Simulation summary

When rhombohedral bismuth (R-3m) is calculated with BLYP, the bulk modulus K is 14 GPa. Measurements on it find a bulk modulus of 31.5 GPa (298 K, isothermal).

We ran B3LYP on samarium scandate (Pnma) and found that its bulk modulus K is 168 GPa.

When rock-salt tantalum carbide is calculated with optB88-vdW, the bulk modulus K is 326 GPa. As measured, TaC (Fm-3m) has a bulk modulus of 283 GPa (rock salt, single crystal, from measured single-crystal elastic constants).

We ran revPBE on Ni3P (I-4) and found that its bulk modulus K is 190 GPa. In the lab, Ni3P (I-4) shows a bulk modulus of 195 GPa (295 K, synchrotron XRD in a diamond anvil cell with neon).

We ran r2SCAN+D4 on bismuth copper oxyselenide (P4/nmm) and found that its bulk modulus K is 90 GPa. Measurements on BiCuOSe (P4/nmm) find a bulk modulus of 83 GPa (powder, synchrotron XRD in diamond anvil cell).

We ran r2SCAN+rVV10, Reuss's bound at 300 K on rock-salt calcium telluride (Fm-3m) and found that its bulk modulus K is 40 GPa. Experiment gives it a bulk modulus of 41.8 GPa (rocksalt).

When chalcopyrite-type zinc tin phosphide (based on the r2SCAN crystal structure) is calculated with AFQMC, under hydrostatic pressure (remark: in a supercell of 8 atoms, carried to the infinite crystal by the RPA), the bulk modulus K is 76 GPa. When ZnSnP2 (I-42d) is measured, the bulk modulus is 69.4 GPa (chalcopyrite, 298 K).

We ran AM05, Reuss's bound, as under hydrostatic pressure on CuMnO2 (C2/m) and found that its bulk modulus K is 96 GPa. Measurements on it find a bulk modulus of 116 GPa (monoclinic distorted delafossite, powder, synchrotron XRD in diamond anvil cell).

When iron oxychloride (Pmmn) is calculated with r²SCAN, the bulk modulus K is 33 GPa. In the lab, it shows a bulk modulus of 45 GPa (FeOCl type, 6 K, XRD equation of state).

We ran PBE+D3 on calcite-type zinc carbonate and found that its bulk modulus K is 125 GPa. Experimentally, it has a bulk modulus of 124 GPa (compression equation of state).

We ran optB88-vdW on berndtite (tin disulfide) (P-3m1) and found that its bulk modulus K is 34 GPa. As measured, SnS2 (P-3m1) has a bulk modulus of 27.9 GPa.

When europium hexaboride (Pm-3m) is calculated with optB88-vdW, the bulk modulus K is 155 GPa. In the lab, it shows a bulk modulus of 167 GPa (200 K, from elastic constants).